| crystal | symmetry | case | theory | remark | result | measured |
|---|---|---|---|---|---|---|
| rhombohedral GeBiSbTe₄ | R3m | freestanding sheet, 2L | HSE06@PBE | doubtful | electron affinity χ 4.07 eV | - |
| monoclinic WMo₂S₃Se₃ | Cm | - | PBE+D3(BJ) | - | average interlayer distance d 6.207 Å | - |
| CrBr3 | R-3 | sheet, 2 layers | SCAN | - | electron affinity χ 4.62 eV | - |
| 312 MAX phase Ti₃C₂Ge | - | C-site B, x_B = 25% | rSCAN | doubtful: the average over energy may be far from the value at the Fermi level itself, and can even change the other way | DOS within ~0.4 eV of E_F 0.345 states/eV per atom | - |
| monoclinic ordered Hf₀.₅Ti₀.₅S₀.₅Se₁.₅ | C2/m | - | HSEsol | - | computed electronic band gap 0.28 eV | - |
| Ba2H3NO6 | P-62m | neutral H vacancy, 24-atom cell | DFT (PBEsol) | - | net spin magnetization integrated over the cell 1.002 μ_B; highest spin magnetic moment among all atomic sites 0.713 μ_B | - |
| hexagonal AlB₃N₄ | P6₃mc | - | DFT (r2SCAN) | - | ΔH_f -1.16 eV per atom | - |
| FePtNi | P3m1 | - | DFT (r2SCAN) | - | computed electronic band gap 0.00 eV | - |
| monoclinic Tl₃Al₂GaSe₅Te | Cm | - | PBE+D3(BJ) | - | reciprocal of the direction-averaged inverse hole effective mass 0.143 m0; G_H 14.60 GPa; Young's modulus (Voigt–Reuss–Hill average) 36.90 GPa; maximum zone-centre vibrational frequency of the computational cell 383.1 1/cm; energy of mixing ΔE_mix (reference states: Tl₃Ga₃Se₅Te and Tl₃Al₃Se₅Te, both in space group Cm) -10.93 meV/atom; Poisson's ratio from the Hill-averaged bulk and shear moduli 0.263 | - |
| (001) rutile hafnium(IV) oxide surface | P4₂/mnm | d_slab = 9.6 Å | hybrid DFT (HSE06) | - | electron affinity χ 1.75 eV | HfO2 (phase not stated): electron affinity 2.7 eV |
| orthorhombic FeCoNi | Imm2 | - | PET-OMat-S (machine-learned potential) | - | bulk modulus 61 GPa | FeCoNi (alloy, Fm-3m): bulk modulus 177 GPa (from single-crystal sound velocities) |
| (010) monoclinic Ge₅C₃ surface | Cm | d_slab = 8.4 Å | PET-OMat-S (machine-learned potential) | - | surface energy σ 0.29 J/m^2 | - |